Simulation summary

At the LDA (VWN) level, GeMn2Ni (space group #123) shows a net magnetic moment of 1.42 μB/atom.
At the r2SCAN meta-GGA level, Ga2Li2SeTe3 (space group #5) shows a transverse speed of sound in a polycrystal of 1.868 km/s and an elastic Debye temperature of 203.7 K.
According to r²SCAN+SOC, AlI8InY2 (space group #2) (remark: doubtful: it includes the strain energy of another functional's geometry) has a formation energy of -1.29 eV/atom.
Experimentally, CdTe (zincblende, F-43m) has a band gap of 1.43 eV (298 K). At the DFT (PBEsol) level, cadmium(II) telluride (space group #136) shows a calculated smallest direct gap of 0.792 eV.
At the r²SCAN+rVV10 level, BeZn4SSe4 (space group R3m) shows a volume of 20.7 Å³/atom.
At the r2SCAN meta-GGA level, N3TaTi2 (space group #139) shows a density of 8.849 g/cm³, a mean distance to the nearest neighbour of 2.106 Å, a lattice constant a of 3.047 Å, a lattice constant c of 12.88 Å and a mean distance from the Ta site to its 6 nearest neighbours of 2.155 Å.
At the PET-MAD-S 1.6+D3(BJ) (machine-learned potential) level, In4SSe2Te (space group #8) shows a formation energy of -0.62 eV/atom.
In the lab, unstrained GeMn3 (D0_19, P63/mmc) shows a = 5.347 Å (composition Mn3.4Ge). According to r2SCAN meta-GGA, D019 GeMn3 (biaxially strained by -1.2% in the (11-20) plane) has a lattice constant a of 5.408 Å, a lattice constant c of 4.331 Å, a density of 7.130 g/cm³, a mean distance to the nearest neighbour of 2.661 Å, a shortest distance from Ge to its first shell of neighbours of 2.659 Å and a longest distance from Ge to its first shell of neighbours of 2.737 Å.
At the r2SCAN meta-GGA level, AlBP2 (space group #115) (under 8 GPa pressure) shows a change in volume of -5.894 %.
At the HSE06 hybrid DFT level, Ba2CuPtSb2 (space group #187) shows a volume of 29.7 Å³/atom.
At the HSE06 hybrid DFT level, NbPt2 (space group #71) (uniaxially strained by +3% along [010]) shows a calculated band gap of 0.00 eV.
According to HSE06 hybrid DFT, ScGaN2 (space group P4/nmm) has a formation energy of -1.06 eV/atom.
At the r²SCAN+D3(BJ) level, BaAlCu2 (space group R3m) shows a density of states within about 0.2 eV of the Fermi level of 0.644 states/eV per atom and a mean Fermi velocity of 4.780 10⁵ m/s.
At the HSE06 hybrid DFT level, PbBe2ZnSe4 (space group Pm) shows a calculated band gap of 0.94 eV.
According to DFT-LDA, ZrIrAuAl (space group F-43m) has a formation energy of -0.65 eV/atom.
In the lab, unstrained Sr2TiO4 (K2MgF4-type layered perovskite, I4/mmm) shows a band gap of 3.46 eV (powder, diffuse reflectance spectroscopy). According to HSE06 hybrid DFT, Ruddlesden-Popper distrontium titanate (+1.5% shear deformation between [100] and [001]) has a calculated band gap of 3.51 eV.
At the PET-OMAD-S (machine-learned potential) level, Si3SrZn (space group #107) shows an elastic constant C44 of 43.15 GPa, a Poisson's ratio (Hill average) of 0.319, a longitudinal speed of sound in a polycrystal of 5.059 km/s, a transverse speed of sound in a polycrystal of 2.611 km/s and an elastic Debye temperature of 327.4 K.
According to PET-OMat-S (machine-learned potential), Al6Ti2Zr (space group #191) has a shear modulus (Hill average) of 56.74 GPa, a Young's modulus (Hill average) of 143.1 GPa, an elastic constant C11 of 168.7 GPa, an elastic constant C12 of 72.57 GPa, an elastic constant C13 of 64.46 GPa and an elastic constant C33 of 158.3 GPa.
According to LDA+SOC, H6IrK2Li (space group #164) has a formation energy of -0.57 eV/atom.
At the r2SCAN meta-GGA level, GaBP2 (space group P3m1) shows a hole mass (harmonic mean over directions) of 0.319 m_e.
At the DFT (PBEsol) level, Rh3Au (space group Pm-3m) shows a volume of 14.4 Å³/atom.
At the HSE06 hybrid DFT level, Cl2H4O2V (space group #12) (remark: not the ground state) shows a formation energy of -1.36 eV/atom.
At the PET-OMAD-S (machine-learned potential) level, Au3Li (space group #123) shows a lowest optical phonon at the zone centre (negative if imaginary) of 45.31 cm⁻¹.
According to r2SCAN meta-GGA, HgBiSbF8 (space group Cm) (remark: doubtful: the cell and its end members may not have kept one structure) has an energy of mixing from HgBi2F8 and HgSb2F8 in the C2/m structure of 8.440 meV/atom.
At the DFT (PBEsol) level, silver aluminum ditelluride (space group #122) (under 8 GPa pressure) (remark: without LO-TO splitting) shows a highest zone-center phonon frequency of 359 cm-1.
At the LDA+U level, ScCu2In (space group Fm-3m) (on the lattice of GdCu2In) (remark: without LO-TO splitting) shows a highest zone-center phonon frequency of 190 cm-1.
At the DFT (PBEsol) level, AuMoTi2 (space group #225) shows a formation energy of -0.30 eV/atom.
At the RS-DDH level, magnesium orthostannate (space group #36) (under 5 GPa pressure) shows a calculated smallest direct gap of 5.737 eV.
At the DFT (PBEsol) level, Cu2Ga2SSeTe2 (space group #5) shows a volume of 23.1 Å³/atom.
According to GAM, In2Ga2As3Sb (space group P3m1) has a volume of 29.7 Å³/atom.
According to DFT (PBEsol), CsSrSb (space group P4/nmm) (remark: without LO-TO splitting) has a highest zone-center phonon frequency of 136 cm-1.
According to HSE06 hybrid DFT, Na2LiO9 (space group Imm2) has a density of states within about 0.4 eV of the Fermi level of 0.218 states/eV per atom and an energy of mixing from LiO3 and NaO3 in the Imm2 structure of -9.251 meV/atom.